DFT-LDA predicts that Cs2TaOCl5 (No. 107) (remark: doubtful: it includes the strain energy of another functional's geometry) has an E_form of -2.10 eV/atom.
vdW-DF-cx gives N (No. 15) a computed smallest valence-to-conduction band gap at the same k-point of 7.375 eV. When N2 (Pa-3) is measured, the optical gap is 8.5 eV (film, 6 K, VUV absorption).
AM05 gives YRhInAl4 (No. 123) (remark: doubtful: it includes the strain energy of another functional's geometry) an E_form of -0.59 eV/atom.
HSE gives CrLi8 (No. 139) a net magnetic moment μ of 0.56 μB/atom.
GGA-PBEsol gives CuMoO4-III (P-1) (-4.5% biaxial strain in the (010) plane, other dimensions held) (remark: not the ground state; doubtful: two programs disagree under PBEsol) a density of states within about 0.4 eV of the Fermi energy of 0.346 states/eV per atom, a maximum spin magnetic moment on a single atom of 0.000 μB, a strain energy per atom of 39.51 meV/atom and an average in-plane normal stress (+ tensile, − compressive) of -14.77 GPa.
rVV10 predicts that Pt5S3Se5Te2 (No. 156) (at 4 GPa) has a cell volume per atom of 20.4 Å³ per atom.
r²SCAN predicts that RbAu3Si (No. 160) (+1.5% biaxial strain in the (11-20) plane, other dimensions held) has a strain energy per atom of 4.516 meV/atom and an average in-plane normal stress (+ tensile, − compressive) of 1.980 GPa.
r2SCAN+D3(BJ) predicts that SiCl3 (No. 148) (at 8 GPa) (remark: without LO-TO splitting) has a top zone-centre optical mode of 668 cm^-1.